ZnC2O4 (P21/c): theory against experiment

Formation energy: calculated: r²SCAN -1.336 eV/atom; HSE -1.291 eV/atom; r2SCAN+rVV10 -1.371 eV/atom; r2SCAN+D4 -1.359 eV/atom | measured: -984.7 kJ/mol, or -1.458 eV/atom (formation enthalpy, powder)